We ran PBEsol+SOC on MgYAlPb2 (P3m1) and found that its N(E) within ~0.2 eV of EF is 0.230 states/eV per atom.

When ordered ScGa0.5Al1.5 (R-3m) is calculated with PBEsol, the stiffness matrix element C33 is 188.6 GPa, the stiffness matrix element C44 is 73.78 GPa, the Drude plasma energy ħω_p averaged over directions is 3.948 eV, the Drude plasma frequency for light polarized in the basal plane is 3.928 eV, the c-axis unscreened plasma energy is 3.988 eV and the orientation-averaged ρλ product is 14.09 10⁻¹⁶ Ω m².

When ordered Sn0.5Si0.5O2 (I-4) (uniaxially strained by -3.6% along [100]) is calculated with PBEsol, the V/N is 17.3 Å^3/atom.

We ran PBEsol on BaSb2O6 (Pbam) and found that its bulk modulus B is 129 GPa.

When BeZnSeTe (R3m) is calculated with mBEEF, the calculated direct band gap is 2.145 eV.

When ordered In0.8Al0.2N (Imm2) (uniaxially strained by +1.2% along [010]) is calculated with r2SCAN, the E_strain is 1.152 meV atom⁻¹ and the uniaxial stress σ (positive in tension) is 2.123 GPa.

We ran r2SCAN on Pd (Fm-3m) (-0.8% uniaxial strain along [111]) and found that its ρph(300 K) in the ab plane is 9.459 uOhm cm, its c-axis ρe-ph at 300 K is 9.181 uOhm cm, its electron-phonon coupling constant λ is 0.382 and its 300 K electron mean free path is 7.842 nm. When unstrained Pd (Fm-3m) is measured, the resistivity is 10.8 μΩ cm (bulk value) and the resistivity is 10.8 μΩ cm (293 K).

We ran r2SCAN on PbCdSn2Se4 (P2/m) (uniaxially strained by +0.75% along [100]) and found that its V/N is 26.8 Å^3/atom.

When LiCu2VSe4 (P-42m) is calculated with PET-OMAD-S (machine-learned potential), the stiffness matrix element C44 is 3.02 GPa and the Voigt-Reuss-Hill Poisson ratio ν_VRH is 0.312.

When Sr3Bi2 (P-3m1) is calculated with PBEsol, the V/N is 39.2 Å^3/atom.

We ran r2SCAN on HfSi5C6 (R3) (biaxially strained by +3% in the (0001) plane) and found that its V/N is 11.6 Å^3/atom.

We ran PBEsol on TaRu3Ge2 (P4/mmm) (uniaxially strained by -0.8% along [001]) and found that its V/N is 14.1 Å^3/atom.

When Na2H2Cl3F (Pm) is calculated with PBEsol, the formation energy from the elements is -1.48 eV/atom.

When Sr2CdSb2 (Cmc21) (uniaxially strained by +0.5% along [001]) is calculated with r2SCAN, the V/N is 34.2 Å^3/atom.

We ran PBEsol on NbTi3C2N2 (I4/mmm) (remark: without LO-TO splitting) and found that its ω_max(Γ) is 662 cm^-1.

We ran HSE06 on Y4AgAl3 (I4/mmm) and found that its calculated VBM–CBM gap is 0.00 eV.

We ran MACE-MPA-0 (machine-learned potential) on Pb2LaNbO6 (I4/m) and found that its lowest optical phonon frequency at Γ (imaginary shown as negative) is -124.5 cm^-1.

We ran r2SCAN on Ag2GeS3 (Cmc21) and found that its lowest optical phonon frequency at Γ (imaginary shown as negative) is 26.25 cm^-1.

When HfCu4Pt (F-43m) is calculated with PBEsol, the N(E) within ~0.2 eV of EF is 0.419 states/eV per atom, the GH is 76.09 GPa, the VRH Young's modulus is 202.1 GPa, the stiffness matrix element C11 is 301.5 GPa, the stiffness matrix element C12 is 142.7 GPa and the stiffness matrix element C44 is 73.95 GPa.

When Sr2AsCl (R-3m) is calculated with AM05 (remark: without LO-TO splitting), the ω_max(Γ) is 165 cm^-1.

When PtTe (R-3m) (biaxially strained by -1.6% in the (0001) plane) is calculated with rVV10, the V/N is 24.2 Å^3/atom. In experiments on unstrained PtTe (R-3m), the volume is 22.65 Å³/atom (diffraction).

We ran PBEsol on SrSnSeO6 (P312) and found that its stiffness matrix element C33 is 113.9 GPa, its stiffness matrix element C44 is 40.75 GPa, its Voigt-Reuss-Hill Poisson ratio ν_VRH is 0.296, its speed of sound (longitudinal, polycrystalline) is 5.663 km/s, its polycrystalline shear wave velocity is 3.048 km/s and its Debye temperature (elastic) is 423.9 K.

When KNaH4N2 (Pm) is calculated with PBEsol+D3(BJ), the effective mass of electrons is 0.43 m_e.

We ran r2SCAN on Ag3NbSe2Te2 (Cmm2) and found that its calculated VBM–CBM gap is 1.24 eV.

When face-centered cubic Ag (uniaxially strained by +2% along [110]) is calculated with MEAM (force field), the V/N is 17.0 Å^3/atom. When unstrained Ag (Fm-3m) is measured, the volume is 16.87 Å³/atom (diffraction).

We ran HISS on CaPtGeSi2 (Fmm2) and found that its calculated VBM–CBM gap is 0.00 eV.

When MgZn4Te4S (I-4) is calculated with PBEsol (remark: without LO-TO splitting), the ω_max(Γ) is 284 cm^-1.

We ran PET-OMat-S (machine-learned potential) on Hf4CN3 (Pmmm) and found that its formation energy from the elements is -1.65 eV/atom.

We ran PBEsol on BaAuSn (P63/mmc) (biaxially strained by +0.75% in the (11-20) plane) and found that its N(E) within ~0.2 eV of EF is 1.070 states/eV per atom, its E_strain is 0.585 meV atom⁻¹ and its average in-plane stress (σxx + σyy)/2 (tensile > 0) is 0.402 GPa.

When CaNi4O8 (R-3m) (+1.5% biaxial strain in the (0001) plane) is calculated with r2SCAN, the V/N is 12.1 Å^3/atom.

When Ba2ZnO3 (Immm) is calculated with LDA (remark: without LO-TO splitting), the ω_max(Γ) is 466 cm^-1.

When WTi2C2Si (P63/mmc) is calculated with PET-OMat-S (machine-learned potential), the formation energy from the elements is -0.60 eV/atom.